DFT results

DFT (LDA) gives trigonal SbBP₂ (space group P3̄m1) a mean atomic volume of 16.9 Å³ per atom.

PBEsol+D3(BJ) predicts that tetragonal Cd₂SeS (space group P4̄m2) has an elastic stiffness coefficient c33 of 73.18 GPa, an elastic stiffness coefficient c44 of 22.86 GPa, a ν_VRH of 0.385, a polycrystalline longitudinal sound velocity of 3.894 km/s, a shear sound speed (polycrystalline) of 1.683 km/s and a Debye temperature from elastic wave velocities of 192.3 K.

SevenNet-0 (machine-learned potential) predicts that tetragonal CoRhAl₂ (space group P4/mmm) has an E_f of -0.86 eV per atom.

PBE+U gives GdTbP2O8 (space group I-4m2) an a-axis lattice constant of 7.026 Å and a cell length c of 6.111 Å.

WC gives cubic BaSrZr₂O₆ (space group Fm3̄m) a mean atomic volume of 14.3 Å³ per atom.

DFT-PBEsol gives tetragonal SnNbGe₂ (space group P4̄m2) an E_f of 0.57 eV per atom.

DFT (LDA) predicts that rhombohedral LaScO₃ (space group R3̄c) (external pressure of 4 GPa) has a m_e* of 1.03 m₀.

When GaN (P63mc) is measured, the shear modulus is 120 GPa (isotropic average), the Young's modulus is 320 GPa, the C11 is 390 GPa (single crystal, 300 K), the C12 is 145 GPa (wurtzite) and the C13 is 106 GPa (single crystal, 300 K). DFT (LDA) predicts that GaN has a G_H of 111.5 GPa, a Hill-averaged Young's modulus of 281.7 GPa, an elastic stiffness coefficient c11 of 360.3 GPa, an elastic stiffness coefficient c12 of 135.3 GPa and an elastic stiffness coefficient c13 of 98.53 GPa.

CHGNet 0.3.0 (machine-learned potential) gives orthorhombic NaNO₂ (space group Imm2) (-0.8% [010] uniaxial strain) (remark: doubtful: it relaxed to a cell whose proportions differ from the given one's by over 8%) a strain-induced change in total energy of 0.059 meV/atom and an applied uniaxial stress (σ > 0 for tension) of -0.185 GPa.

DFT-PBE gives rhombohedral Mg₃ZnO₄ (space group R3̄m) (remark: doubtful: it includes the strain energy of another functional's geometry) an E_f of -2.33 eV per atom.

In the lab, unstrained Cu2As2O7 (C2/c) shows a volume of 12.40 Å³/atom (293 K, diffraction). DFT-PBE predicts that monoclinic Cu₂As₂O₇ (space group C2) (-2% (100) biaxial strain) (remark: not the ground state) has a mean atomic volume of 12.9 Å³ per atom.

When unstrained BN (hexagonal, P63/mmc) is measured, the band gap is 5.8 eV (298 K). GW (G0W0 from PBE) predicts that hexagonal BN (sheared by +3.38% between the [112̄0] and [11̄00] axes) has a calculated energy band gap of 5.06 eV.